Calculated properties

| crystal | symmetry | system | functional | remark | result | measured |
|---|---|---|---|---|---|---|
| Ca<sub>7</sub>MgSi<sub>4</sub> | P-43m | - | PET-OMAD-S (machine-learned potential) | - | directionally averaged lattice thermal conductivity κ<sub>L</sub> at 300 K 2.910 W/mK; average lattice thermal conductivity of the isotopically pure crystal at 300 K 2.938 W/mK | - |
| NaBaAlH<sub>6</sub> | F-43m | - | EV93 | - | harmonic mean of the directional hole effective masses 0.938 m₀ | - |
| Sb<sub>2</sub>GeO<sub>5</sub> | Cmc2<sub>1</sub> | - | r²SCAN | - | ρ 5.729 g/cm^3; nearest-neighbor distance averaged over all atoms 1.865 Å; unit-cell parameter a 16.58 Å; lattice constant b 5.124 Å; c-axis length 5.408 Å; average distance between Sb and its 6 nearest neighbours 2.376 Å | - |
| wolframite-type NiWO<sub>4</sub> | - | +1.5% equibiaxial strain in (010) | HSE06 | not the ground state | calculated energy gap 3.6 eV | unstrained NiWO4 (wolframite, P2/c): band gap = 2.97 eV |
| HfNb<sub>3</sub>S<sub>6</sub>Te<sub>2</sub> | P3m1 | - | rVV10 | - | formation energy -1.0 eV per atom | - |
| BaCuSn | P4/nmm | - | HSE06 | - | C<sub>33</sub> 42.69 GPa; C<sub>44</sub> 15.12 GPa; ν<sub>H</sub> 0.244; polycrystalline longitudinal elastic wave velocity v<sub>l</sub> 3.146 km s⁻¹; v<sub>t</sub> (polycrystal) 1.831 km s⁻¹; Debye temperature (elastic) 196.2 K | - |
| ordered In<sub>0.2</sub>Ga<sub>0.8</sub>Sb | I-4m2 | - | r²SCAN | - | lowest q = 0 optical phonon frequency ν<sub>opt</sub> (minus sign if imaginary) 39.73 cm-1; directionally averaged lattice thermal conductivity κ<sub>L</sub> at 300 K 15.47 W/mK; κ<sub>L</sub> (⊥ c, 300 K) 17.83 W/mK; average lattice thermal conductivity of the isotopically pure crystal at 300 K 15.69 W/mK | In0.2Ga0.8Sb (alloy, F-43m): thermal conductivity = 0.068 W/(cm K) (polycrystal, 300 K) |
| K2NiF4-type Ca2SiO4 | I4/mmm | +2% biaxial strain in the (100) plane | rigid-ion Morse (force field) | - | E<sub>strained</sub> − E<sub>unstrained</sub> 6.063 meV atom⁻¹; average in-plane normal stress (+ tensile, − compressive) 4.329 GPa | - |
| FeSi2 | P4/mmm | -2.4% biaxial strain in the (001) plane, other dimensions held | LDA | - | near-Fermi-level density of states (DOS, window half-width ≈ 0.2 eV) 0.355 states/eV per atom; average v<sub>F</sub> 2.803 10⁵ m/s; E<sub>strained</sub> − E<sub>unstrained</sub> 21.77 meV atom⁻¹; average in-plane normal stress (+ tensile, − compressive) -12.65 GPa | - |
| TiTaGe2 | Pmmm | - | PET-OMat-S (machine-learned potential) | - | formation energy -0.3 eV per atom | - |
| Sr<sub>2</sub>SCl<sub>2</sub> | R-3m | - | r2SCAN+D3(BJ) | - | calculated energy gap 4.3 eV | - |
| C54 TiGe2 | Fddd | - | r2SCAN+SOC | - | atomic volume 16 A^3/atom | volume = 15.97 Å³/atom (diffraction) |
| VRh | P2/m | (001) biaxial strain, ε<sub>∥</sub> = +2%, ε<sub>⊥</sub> = 0 | PET-OMat-S (machine-learned potential) | - | E<sub>strained</sub> − E<sub>unstrained</sub> 16.23 meV atom⁻¹; average in-plane normal stress (+ tensile, − compressive) 9.034 GPa | - |
| Ta4Mo | R-3m | - | HSE06 | - | C<sub>33</sub> 354.4 GPa; C<sub>44</sub> 83.15 GPa; ν<sub>H</sub> 0.339; polycrystalline longitudinal elastic wave velocity v<sub>l</sub> 4.536 km s⁻¹; v<sub>t</sub> (polycrystal) 2.240 km s⁻¹; Debye temperature (elastic) 288.4 K | - |
| AuGa | I4<sub>1</sub>/amd | - | r2SCAN-L | - | near-Fermi-level density of states (DOS, window half-width ≈ 0.2 eV) 0.435 states/eV per atom; average v<sub>F</sub> 7.555 10⁵ m/s | - |
| CaCd<sub>2</sub>ZnSe<sub>4</sub> | R3m | - | LDA | - | calculated energy gap 0.7 eV | - |
| Cs2AgCl | P4/mmm | - | SevenNet-l3i5 (machine-learned potential) | - | formation energy -0.9 eV per atom | - |
| Ti6AlInN2 | Fm-3m | - | vdW-DF-cx | - | near-Fermi-level density of states (DOS, window half-width ≈ 0.4 eV) 1.093 states/eV per atom | - |
| Fe<sub>6</sub>BGe<sub>2</sub> | P-62m | - | HISS | doubtful: the cell isn't fully relaxed | atomic volume 13 A^3/atom | - |
| In4BNP4 | Cm | - | PET-OMAD-S (machine-learned potential) | - | VRH shear modulus G 37.93 GPa; Young's modulus (Voigt–Reuss–Hill average) 98.48 GPa; maximum phonon frequency at Γ (simulation cell) 909.3 cm-1; ν<sub>H</sub> 0.298; polycrystalline longitudinal elastic wave velocity v<sub>l</sub> 5.102 km s⁻¹; v<sub>t</sub> (polycrystal) 2.736 km s⁻¹ | - |
| MgCd<sub>2</sub>Zn<sub>2</sub>S<sub>5</sub> | Imm2 | - | BLYP | - | formation energy -1.0 eV per atom | - |
| Cu<sub>7</sub>Ag | Fm-3m | - | HSE06 | - | calculated energy gap 0.0 eV | - |
| CsKPdGe2 | P-6m2, no. 187 | - | r²SCAN | without LO-TO splitting | highest phonon wavenumber at q = 0 (without LO–TO splitting) 389 cm-1 | - |
| AlB2-type ScB2 | P6/mmm | - | r²SCAN | - | atomic volume 10 A^3/atom | volume = 10.08 Å³/atom (diffraction) |
| HfSSe | P3m1 | -3% equibiaxial strain in (0001) | LDA | doubtful: the gap is so narrow that the bands may be crossed or inverted | calculated minimum direct band gap 1.238 eV | - |
| Mg<sub>2</sub>ZnO<sub>3</sub> | I4/mmm | uniaxial strain ∥ [001]: +0.8% | r²SCAN | - | average Poisson strain -0.223 % | - |
| ordered Sr<sub>0.5</sub>Ca<sub>0.5</sub>O<sub>2</sub> | C2 | -1.5% equibiaxial strain in (001) | r²SCAN | - | longest Sr–neighbour distance in the first coordination sphere 2.564 Å; strain along the (001) plane normal 1.386 % | - |
| SrLaCu<sub>4</sub>Si<sub>4</sub> | Cmmm | - | GGA-PBEsol | - | formation energy -0.5 eV per atom | - |
| K<sub>2</sub>CdSnS<sub>4</sub> | I-42m | under 4.5 GPa | SevenNet-l3i5 (machine-learned potential) | - | atomic volume 23 A^3/atom | - |
| LaFClI | R3m | - | HSE06+D3 | without LO-TO splitting | highest phonon wavenumber at q = 0 (without LO–TO splitting) 300 cm-1 | - |
| Ba<sub>2</sub>ZrSnO<sub>6</sub> | P4/mmm | - | rigid-ion Morse (force field) | - | atomic volume 14 A^3/atom | - |
| InGa<sub>6</sub>As<sub>7</sub> | I-4m2 | - | HISS | - | calculated minimum direct band gap 1.502 eV | - |